Calculated properties

## Ge₂PbS₃ (P3̄m1, #164)
B3LYP results
V/N: 23 A^3/atom

## AuCl₃ (P2₁/c, #14), +2.25% biaxial strain in the (001) plane
GW (G0W0@r²SCAN) results
calculated band gap E_g: 3.2 eV

## B-Ta₂O₅ (C2/c, #15)
PET-OMAD-S (machine-learned potential) results
V/N: 12 A^3/atom
experiment: Ta2O5 (Pmmm): volume 12.73 Å³/atom (diffraction)

## FeCoIn (I4mm, #107)
HSE results
calculated band gap E_g: 0.0 eV